Calculated properties

LDA run on tetragonal hafnium(IV) sulfide (HfS₂) (space group P4₂/nmc, tetragonal) finished: cell volume per atom = 19.3 Å^3/atom
SevenNet-l3i5+D3(BJ) (machine-learned potential) run on tetragonal ditantalum pentoxide (Ta₂O₅) (space group I4/mmm, tetragonal) finished: cell volume per atom = 19.1 Å^3/atom; vs measured: Ta2O5 (Pmmm): volume = 12.73 Å³/atom (diffraction)
PET-OMat-S (machine-learned potential) run on tetragonal indium monobismuthide (InBi) (space group P4/nmm, tetragonal), -1.2% [001] uniaxial strain finished: cell volume per atom = 31.3 Å^3/atom; vs measured: unstrained InBi (P4/nmm): volume = 29.88 Å³/atom (diffraction)
GGA-PBEsol run on trigonal Ga₂Co₆Mn₃Si (space group P3̄m1, trigonal) finished: cell volume per atom = 11.0 Å^3/atom